With rVV10, we obtain for C6H11AuCl2S3 [P212121] a volume per atom of 12.2 Å3/atom. In the lab, it shows a volume of 12.47 Å³/atom (173 K, diffraction).